MACE-MPA-0 (machine-learned potential) gives InPdTa (Cmcm, #63) a cell volume per atom of 17.8 Å3/atom. HSE06 hybrid DFT predicts that Li₄OBr₂ (I4/mmm, #139) (uniaxial strain ∥ [110]: +0.75%) has a cell volume per atom of 15.1 Å3/atom. r2SCAN meta-GGA gives Cu₂SiS₃ (Imm2, #44) ((010) in-plane biaxial strain of -0.75%) a cell volume per atom of 17.3 Å3/atom. B1WC predicts that AlGaInBSb₄ (P222, #16) has a cell volume per atom of 26.7 Å3/atom. r2SCAN+D3(BJ)-ATM gives SnH₄ (C2/c, #15) (external pressure of 2 GPa) a cell volume per atom of 12.1 Å3/atom. r2SCAN meta-GGA gives AgAuSc (I4mm, #107) a cell volume per atom of 18.4 Å3/atom. r2SCAN+rVV10 predicts that Pt2InF8 (C2/m) (remark: doubtful: two programs disagree under rVV10) has a cell volume per atom of 13.9 Å3/atom. MS-PBEl predicts that RhRuTi₂ (Fm-3m, #225) has a cell volume per atom of 14.6 Å3/atom. SCAN+rVV10 gives VCu₂TeS₃ (Cm, #8) a cell volume per atom of 21.6 Å3/atom. SevenNet-0 (machine-learned potential) predicts that InAuNiPd (Pmmm, #47) (remark: doubtful: it relaxed to a cell whose proportions differ from the given one's by over 8%) has a cell volume per atom of 16.1 Å3/atom. HSE06 hybrid DFT predicts that CoNiCuIn (Pmmm) has a cell volume per atom of 13.8 Å3/atom. DFT (PBEsol) predicts that SnCu₂BeTe₄ (I-4, #82) has a cell volume per atom of 26.4 Å3/atom. HSE06 hybrid DFT predicts that Pt6Zn2N (P4/mmm) has a cell volume per atom of 14.4 Å3/atom. BEEF-vdW gives Mg₂AsP₇ (P1, #1) a cell volume per atom of 20.5 Å3/atom. BEEF-vdW predicts that GaRhRuZr (F-43m, #216) has a cell volume per atom of 15.8 Å3/atom. r2SCAN meta-GGA predicts that ZnAs (Pbca, #61) has a cell volume per atom of 19.4 Å3/atom. Experiment gives it a volume of 19.49 Å³/atom (300 K, diffraction).